1. WLi2O4 (I-42d): r2SCAN energy gain on self-trapping of an excess electron 1.17 eV, electron polaron level below the CBM 2.60 eV, depth of the small electron polaron state localised on tungsten 2.60 eV
2. AlN doped with magnesium (10^15.7 cm⁻³) and indium (10^19 cm⁻³) and annealed at 850 °C following growth at 1100 °C in 10^0 bar of hydrogen with anion share 1: r2SCAN (remark: hydrogen from H2 or its compound with the anion, whichever gives it the lower chemical potential; an upper limit) common logarithm of the compensating charge per cubic centimetre 12
3. cubic SrGeO3: r2SCAN calculated bandgap 0.95 eV [observed: band gap = 2.8 eV (cubic perovskite)]
4. Ba2NiThO6 (Fm-3m): r2SCAN+U mass per unit volume 7.63 g/cm³, E_hull (compound itself excluded from the hull) 69 meV per atom